DFT results

| formula | space group | theory | remark | maximum zone-center phonon frequency (no LO-TO splitting) [cm-1] | expt. |
|---|---|---|---|---|---|
| Gd7O12 | R-3 | r²SCAN | without LO-TO splitting | 525 | - |
| V5CdRb4O15Cl | P4 | r²SCAN | without LO-TO splitting | 1038 | - |
| CuLaBaSeS2 | Cmcm | r2SCAN+rVV10 | without LO-TO splitting | 265 | - |
| Bi4Sb2S9 | C2/c | r2SCAN+rVV10 | without LO-TO splitting | 310 | - |
| rock-salt HoSe | Fm-3m | r²SCAN | without LO-TO splitting | 188 | - |
| MnAg6F12 | R-3 | r2SCAN+U | without LO-TO splitting | 563 | - |
| ordered Mg0.25Zn0.75Se | I-42m | r²SCAN | without LO-TO splitting | 295 | - |
| Al3Mn4 | C2/m | r²SCAN | without LO-TO splitting | 329 | - |
| MoBa3O6 | C2/m | r²SCAN | has imaginary modes; without LO-TO splitting | 760 | - |
| SnSe3 | P2_1/m | r2SCAN+rVV10 | without LO-TO splitting | 335 | - |
| rhombohedral Sb2Se3 | R-3m | r2SCAN+rVV10 | without LO-TO splitting | 210 | Sb2Se3 (orthorhombic Pbnm, Pnma): highest zone-centre phonon 213.3 cm⁻¹ (single crystal, Raman spectroscopy) |
| Cu2SrF6 | C2/m | r²SCAN | without LO-TO splitting | 495 | - |